{"compound": "KCrS2", "space_group": "P-3m1", "system": "(11-20) surface, 7.2 Å film", "method": "TPSS", "E_vac − E_VBM [eV]": 3.28}
{"compound": "CdHg4STe4 (100) surface", "space_group": "Imm2", "system": "9.0 Å thin film", "method": "r2SCAN", "E_vac − E_VBM [eV]": 5.32}
{"compound": "Te2SeO7", "system": "sheet", "method": "mBEEF", "E_vac − E_VBM [eV]": 8.66}
{"compound": "Sc2InN3 (100) surface", "space_group": "P4/nmm", "system": "9.6 Å thin film", "method": "TASK", "E_vac − E_VBM [eV]": 3.09}
{"compound": "GaAl4N5", "space_group": "I-4", "system": "(100) surface, 7.0 Å film", "method": "TASK", "E_vac − E_VBM [eV]": 5.70}
{"compound": "Rb4SSe (101) surface", "space_group": "P4/mmm", "system": "9.0 Å thin film", "method": "MS0", "E_vac − E_VBM [eV]": 3.03}
{"compound": "FrAgS (100) surface", "space_group": "Cmcm", "system": "10.7 Å thin film", "method": "r2SCAN+SOC", "E_vac − E_VBM [eV]": 4.25}
{"compound": "AlZrTaO6 (100) surface", "space_group": "P42nm", "system": "4.7 Å thin film", "method": "r2SCAN+D3(BJ)-ATM", "E_vac − E_VBM [eV]": 7.91}
{"compound": "SbSeO", "space_group": "C2", "system": "sheet, 3-layer-thick film", "method": "HSE06+D3(BJ)", "E_vac − E_VBM [eV]": 5.51}
{"compound": "Ca3SnSe4", "system": "(110) film, film thickness ~12 Å, {100}-oriented with respect to the parent cubic axes", "method": "r2SCAN", "E_vac − E_VBM [eV]": 4.16}
{"compound": "Na2H6PtO6", "space_group": "P-3", "system": "sheet, 1 layer", "method": "HISS+SOC", "E_vac − E_VBM [eV]": 6.58}
{"compound": "Ca2MgAsSb (100) surface", "space_group": "Cmc21", "system": "6.6 Å thin film", "method": "PBEsol", "E_vac − E_VBM [eV]": 3.90}
{"compound": "InAl2As3 (100) surface", "space_group": "Pmn21", "system": "6.2 Å thin film", "method": "MS0", "E_vac − E_VBM [eV]": 5.49}
{"compound": "In4AlN2As3 (11-20) surface", "space_group": "R3m", "system": "7.8 Å thin film", "method": "HSE12", "remark": "doubtful: this k-mesh is coarse for a metal", "E_vac − E_VBM [eV]": 5.54}
{"compound": "BeHgZnS3 (100) surface", "space_group": "Imm2", "system": "7.4 Å thin film", "method": "OFR2", "E_vac − E_VBM [eV]": 5.42}
{"compound": "ScBi2S4Cl", "space_group": "C2/m", "system": "(010) surface, 9.8 Å film", "method": "vdW-DF-cx", "E_vac − E_VBM [eV]": 5.57}
{"compound": "B4PAsSb2 (11-20) surface", "space_group": "R3m", "system": "8.7 Å thin film", "method": "LDA", "E_vac − E_VBM [eV]": 5.11}
{"compound": "SrCuBiSe3 (010) surface", "space_group": "P21/m", "system": "6.1 Å thin film", "method": "optB88-vdW", "E_vac − E_VBM [eV]": 4.64}
{"compound": "KAsF6", "space_group": "R-3m", "system": "(11-20) surface, 7.5 Å film", "method": "HISS", "E_vac − E_VBM [eV]": 12.33}
{"compound": "Ga3Al2NP4", "system": "(010) film, ca. 8 Å thick, in the ordered crystal's own setting", "method": "LDA", "E_vac − E_VBM [eV]": 5.72}
{"compound": "Cu2SnS3 (100) surface", "space_group": "Cmc21", "system": "11.4 Å thin film", "method": "LDA", "E_vac − E_VBM [eV]": 5.16, "experiment": "Cu2SnS3 (Cc): ionisation energy 5.18 eV (powder, photoemission yield spectroscopy)"}
{"compound": "Sn2Ge3C (11-20) surface", "space_group": "P3m1", "system": "7.9 Å thin film", "method": "HSE06", "remark": "doubtful: this k-mesh is coarse for a metal", "E_vac − E_VBM [eV]": 4.56}
{"compound": "PbSnTe2", "system": "(11-20) film, about 9 Å thick ({110} on the underlying cubic axes)", "method": "r2SCAN", "E_vac − E_VBM [eV]": 4.59}
{"compound": "SiGe2N4 (010) surface", "space_group": "P21/m", "system": "4.5 Å thin film", "method": "PBEsol", "E_vac − E_VBM [eV]": 6.05}
{"compound": "Na5InS4 (100) surface", "space_group": "P21/m", "system": "13.4 Å thin film", "method": "EV93", "E_vac − E_VBM [eV]": 3.96}
{"compound": "Rb2LiCoCl6", "space_group": "P-3m1", "system": "(11-20) surface, 13.7 Å film", "method": "r2SCAN", "E_vac − E_VBM [eV]": 6.47}
{"compound": "Sn2GeSi", "space_group": "I-42d", "system": "(110) surface, 6.4 Å film, hydrogen-capped", "method": "r2SCAN+rVV10+SOC", "E_vac − E_VBM [eV]": 4.75}
{"compound": "Sb3AsS6", "space_group": "P21/m", "system": "sheet, 2-layer-thick film", "method": "v2-sregTM", "E_vac − E_VBM [eV]": 5.37}
{"compound": "KNa2Sb", "space_group": "Fm-3m", "system": "(110) surface, 13.6 Å film", "method": "HSE06", "E_vac − E_VBM [eV]": 3.46}
{"compound": "K3InBr4 (100) surface", "space_group": "I4/mmm", "system": "9.8 Å thin film", "method": "PBEsol", "E_vac − E_VBM [eV]": 4.52}
{"compound": "Cd3Hg2STe4", "space_group": "R3m", "system": "(11-20) surface, 9.0 Å film", "method": "LDA", "E_vac − E_VBM [eV]": 5.38}
{"compound": "Sr4CaO5 (001) surface", "space_group": "I4/m", "system": "7.6 Å thin film", "method": "SCAN+rVV10", "E_vac − E_VBM [eV]": 3.87}